Computed values

Within DFT-PBEsol, Cu$_2$MgWO$_6$ in R3, No. 146 is found to have a ΔE$_f$ of -1.62 eV atom⁻¹.
cubic perovskite PbTiO$_3$ (started as Pmmm) was studied in SevenNet-l3i5 (machine-learned potential), where its mean atomic volume equals 12.5 Å³ per atom. In experiments on PbTiO3 (P4mm), the volume is 12.62 Å³/atom (298 K, diffraction).